With MACE-MPA-0 (machine-learned potential), we obtain for SnGe4Si [P2_1] a shear modulus (Hill average) of 34.81 GPa, a Young's modulus (Hill average) of 88.41 GPa, a Poisson's ratio (Hill average) of 0.270, a Vickers hardness (empirical estimate) of 5.256 GPa, a longitudinal speed of sound in a polycrystal of 4.738 km/s and a transverse speed of sound in a polycrystal of 2.660 km/s. With DFT-PBE, we obtain for In2CuSn [Fm-3m] (remark: doubtful: the cell is unstable against strain in DFT) an elastic constant C11 of 35.86 GPa, an elastic constant C12 of 51.72 GPa and an elastic constant C44 of -16.22 GPa. Calculations on Si8C7Ge [Pm] with DFT-r2SCAN (remark: doubtful: it includes the strain energy of another functional's geometry) yield a formation energy of -0.07 eV per atom. With DFT-PBE, we obtain for LaZnSbS [P4/nmm] a bulk modulus of 37 GPa. Calculations on HfTiN [Cmmm] (under biaxial strain of -1% in the (100) plane) with PET-MAD-S 1.6 (machine-learned potential) yield an energy relative to the unstrained cell of 3.981 meV/atom and a mean in-plane stress, positive in tension of -4.678 GPa. With DFT (LDA), we obtain for TaIrO4 [Pmn21] a density of states within about 0.4 eV of the Fermi level of 0.360 states/eV per atom. Calculations on W2MoTaS8 [P3m1] with GFN1-xTB (tight binding) yield a volume of 17.1 Å³ per atom. Calculations on Ge5Si3 [P3m1] (at 6 GPa) with PET-MAD-S 1.6 (machine-learned potential) yield a lowest optical phonon at the zone centre (negative if imaginary) of 53.22 cm⁻¹. Calculations on GeSi2O6 [C2] (under biaxial strain of +1% in the (001) plane) with DFT-r2SCAN yield a volume of 13.2 Å³ per atom. Experimentally, InN (P63mc) has a volume of 15.39 Å³/atom (diffraction). With PBE+D3, we obtain for hexagonal InN a volume of 16.2 Å³ per atom. With DFT-PBE, we obtain for PbSi2 [C2/m] a shortest distance from Pb to its first shell of neighbours of 2.681 Å and a longest distance from Pb to its first shell of neighbours of 2.985 Å. Calculations on WMoS4 [P-6m2] (+0.5% biaxial strain in the (0001) plane) with PBE+D3(BJ) (remark: without LO-TO splitting) yield a highest zone-center phonon of 464 cm⁻¹. With LAK, we obtain for Hf3CN2 [Immm] (remark: doubtful: it includes the strain energy of another functional's geometry) a formation energy of -1.64 eV per atom. With GFN1-xTB (tight binding), we obtain for Ru11Pt [Pmm2] (under uniaxial strain of +1.5% in the [100] direction) a volume of 14.5 Å³ per atom. Calculations on AlIn3PSb3 [R3m] with DFT (LDA) (remark: doubtful: the gap is so narrow that the bands may be inverted) yield a hole mass (harmonic mean over directions) of 0.506 m_e. Measurements on unstrained SrTiO3 (cubic perovskite, Pm-3m) find a highest zone-centre phonon of 546 cm⁻¹ (earlier experimental reports). With r2SCAN+rVV10, we obtain for cubic SrTiO3 [Pm-3m] (under biaxial strain of +4.5% in the (001) plane) (remark: without LO-TO splitting) a highest zone-center phonon of 552 cm⁻¹. With PBE+D3(BJ), we obtain for BaInBO3F2 [P-62c] a calculated smallest direct gap of 3.922 eV. Calculations on Na2TaNbO6 [P4/mmm] with DFT-PBE yield a lattice constant a of 3.975 Å, a lattice constant c of 7.950 Å, a density of 5.496 g/cm³, a mean distance to the nearest neighbour of 2.147 Å, a shortest distance from Ta to its first shell of neighbours of 1.988 Å and a longest distance from Ta to its first shell of neighbours of 1.994 Å. Calculations on Al8Te2Se5S [Pm] (keeping the Ga8Te2Se5S lattice) with DFT-HSE06 yield a calculated smallest direct gap of 1.423 eV. Calculations on ZnSiN2 [R-3m] (under biaxial strain of -3% in the (0001) plane) with GW (G0W0 from PBE) yield a calculated band gap of 3.67 eV. With PET-OMat-S+D3(BJ) (machine-learned potential), we obtain for ZrSiC2 [P3m1] (pressure: 3 GPa) a volume of 12.9 Å³ per atom. Calculations on CsTlF3 [Fm-3m] (under biaxial strain of +1% in the (001) plane) with HSE06@PBE yield a calculated band gap of 2.80 eV. Calculations on FeCo2 [P-3m1] with PW91 yield a calculated band gap of 0.00 eV. With DFT-PBE, we obtain for BaSrPb2O6 [P4/mmm] a formation energy of -1.61 eV per atom. With DFT-PBE, we obtain for NbTi3O8 [C2/m] (under biaxial strain of -1.2% in the (001) plane) a calculated band gap of 0.00 eV. With PET-OMAD-S (machine-learned potential), we obtain for AlB3P4 [Imm2] (remark: doubtful: it includes the strain energy of another functional's geometry) a formation energy of 0.11 eV per atom. With PET-MAD-S 1.6 (machine-learned potential), we obtain for KSn2AsBr2 [P-6m2] an elastic constant C44 of 20.54 GPa, a Poisson's ratio (Hill average) of 0.285, a longitudinal speed of sound in a polycrystal of 3.345 km/s, a transverse speed of sound in a polycrystal of 1.834 km/s and an elastic Debye temperature of 193.8 K. Calculations on hexagonal delafossite ScCuO2 (under biaxial strain of +1.2% in the (10-10) plane) with DFT-PBEsol yield a lowest optical phonon at the zone centre (negative if imaginary) of 56.97 cm⁻¹. Calculations on a sheet of SnSe2 (in-plane strain: -1.2%, biaxial) with SevenNet-l3i5 (machine-learned potential) (remark: without LO-TO splitting) yield a highest zone-center phonon of 196 cm⁻¹. Calculations on Ti3V2N5 [R-3m] (under uniaxial strain of +3% in the [0001] direction) with GFN1-xTB (tight binding) yield a volume of 8.5 Å³ per atom. With DFT (LDA), we obtain for MnRu3Pt2Pd2 [Pmmm] (keeping the MnFe3Pt2Pd2 lattice) a magnetic moment of 0.12 μB per atom. Calculations on Ta2Nb3N5 [P-6m2] (under biaxial strain of -2.25% in the (0001) plane) with DFT-PBE yield a lattice constant a of 2.891 Å, a lattice constant c of 14.57 Å, a density of 11.20 g/cm³, a mean distance to the nearest neighbour of 2.212 Å, a shortest distance from Nb to its first shell of neighbours of 2.214 Å and a longest distance from Nb to its first shell of neighbours of 2.222 Å.